DFT results

| Crystal | Symmetry | Case | Method | Result | experimental value |
|---|---|---|---|---|---|
| ZrCoSi | Pnma | +2.4% biaxial strain in the (010) plane | r²SCAN | unit cell dimension a 6.609 Å; cell length b 3.770 Å; unit-cell parameter c 7.246 Å; crystal density 6.557 g cm⁻³; mean distance to the closest neighbouring atom 2.452 Å; shortest center-to-vertex distance in the Si coordination polyhedron 2.317 Å | - |
| FeCoPt | P63/mmc, No. 194 | under an applied pressure of 6 GPa | PBEsol | unit cell dimension a 4.049 Å; unit-cell parameter c 5.139 Å; crystal density 14.10 g cm⁻³; mean distance to the closest neighbouring atom 2.415 Å; shortest center-to-vertex distance in the Fe coordination polyhedron 2.338 Å; d_max from Fe to its first coordination shell 2.667 Å | - |
| ZrCuAl | Imma | +3% uniaxial strain along [010] | r²SCAN | unit cell dimension a 5.082 Å; cell length b 5.401 Å; unit-cell parameter c 7.198 Å; crystal density 6.110 g cm⁻³; mean distance to the closest neighbouring atom 2.702 Å; shortest center-to-vertex distance in the Cu coordination polyhedron 2.541 Å | - |
| Hf3B4 | Immm, No. 71 | under an applied pressure of 15 GPa | r²SCAN | unit cell dimension a 3.121 Å; cell length b 3.422 Å; unit-cell parameter c 14.31 Å; crystal density 12.58 g cm⁻³; mean distance to the closest neighbouring atom 2.086 Å; shortest center-to-vertex distance in the Hf coordination polyhedron 2.434 Å | - |
| CoNiCu | P3m1, No. 156 | - | PBEsol | unit cell dimension a 2.462 Å; unit-cell parameter c 6.100 Å; crystal density 9.393 g cm⁻³; mean distance to the closest neighbouring atom 2.434 Å; shortest center-to-vertex distance in the Co coordination polyhedron 2.419 Å; d_max from Co to its first coordination shell 2.516 Å | - |
| CBr2Se4 | Pna21, No. 33 | -1.5% axial strain in the [010] direction | HSE06+D3 | unit cell dimension a 21.40 Å; cell length b 4.375 Å; unit-cell parameter c 8.574 Å; crystal density 4.035 g cm⁻³; mean distance to the closest neighbouring atom 2.114 Å; shortest center-to-vertex distance in the C coordination polyhedron 1.828 Å | CBr2Se4 (Pna21): a = 21.169, b = 4.176, c = 8.496 Å (diffraction, on the paper's own axes) |
| ordered Ba0.5Sr0.5TiO3 | Pmm2, No. 25 | - | HSE06 | unit cell dimension a 3.915 Å; cell length b 5.608 Å; unit-cell parameter c 5.636 Å; crystal density 5.590 g cm⁻³; mean distance to the closest neighbouring atom 2.045 Å | - |
| beta-BaB2O4 | - | - | r²SCAN | unit cell dimension a 12.57 Å; unit-cell parameter c 12.71 Å; crystal density 3.834 g cm⁻³; mean distance to the closest neighbouring atom 1.530 Å; shortest center-to-vertex distance in the O coordination polyhedron 1.318 Å; d_max from O to its first coordination shell 1.415 Å | a = 12.532, c = 12.712 Å (β), density 3.85 g/cm³ (β, 298 K) |
| PbNiBiF | P4/nmm | -0.75% uniaxial strain along [001] | PBEsol | unit cell dimension a 3.915 Å; unit-cell parameter c 10.42 Å; crystal density 10.28 g cm⁻³; mean distance to the closest neighbouring atom 2.556 Å; shortest center-to-vertex distance in the Pb coordination polyhedron 2.521 Å; d_max from Pb to its first coordination shell 2.521 Å | - |
| NbPd2 | Immm, No. 71 | - | r²SCAN | unit cell dimension a 2.831 Å; cell length b 3.924 Å; unit-cell parameter c 8.412 Å; crystal density 10.86 g cm⁻³; mean distance to the closest neighbouring atom 2.795 Å; shortest center-to-vertex distance in the Nb coordination polyhedron 2.795 Å | - |
| Cd2SeTe | Pmn21 | - | r²SCAN | unit cell dimension a 4.497 Å; cell length b 8.994 Å; unit-cell parameter c 6.317 Å; crystal density 5.608 g cm⁻³; mean distance to the closest neighbouring atom 2.703 Å; smallest separation between any cadmium atom and another atom 2.660 Å | - |
| Sr2MnNbO6 | Fm-3m, No. 225 | input cell with Fm-3m symmetry | r²SCAN | unit cell dimension a 7.934 Å; crystal density 5.574 g cm⁻³; mean distance to the closest neighbouring atom 2.143 Å; smallest separation between any niobium atom and another atom 1.976 Å | - |
| Ta3B4 | Immm | -1.2% biaxial strain in the (001) plane | r²SCAN | unit cell dimension a 3.099 Å; cell length b 3.250 Å; unit-cell parameter c 14.12 Å; crystal density 13.69 g cm⁻³; mean distance to the closest neighbouring atom 2.060 Å; shortest center-to-vertex distance in the Ta coordination polyhedron 2.357 Å | Ta3B4 (Immm): a = 3.133 Å (on the paper's own axes); unstrained Ta3B4 (D7b, orthorhombic, Immm): density 13.5 g/cm³ |
| Mg2CoCu3O6 | Pm | spins parallel | PBEsol | unit cell dimension a 3.107 Å; cell length b 4.026 Å; unit-cell parameter c 9.300 Å; crystal density 5.638 g cm⁻³; mean distance to the closest neighbouring atom 1.938 Å | - |
| CaHgGa6 | P4/mmm, No. 123 | under an applied pressure of 5 GPa | r²SCAN | unit cell dimension a 4.490 Å; unit-cell parameter c 7.661 Å; crystal density 7.086 g cm⁻³; mean distance to the closest neighbouring atom 2.612 Å; average of the 8 shortest interatomic distances from the Hg site 2.669 Å | - |
| ordered Mg0.5Zn0.25Hg0.25S0.25Se0.75 | Pm, No. 6 | under an applied pressure of 2 GPa | HSE06 | unit cell dimension a 6.683 Å; cell length b 4.102 Å; unit-cell parameter c 7.138 Å; crystal density 4.952 g cm⁻³; mean distance to the closest neighbouring atom 2.450 Å; shortest center-to-vertex distance in the S coordination polyhedron 2.422 Å | - |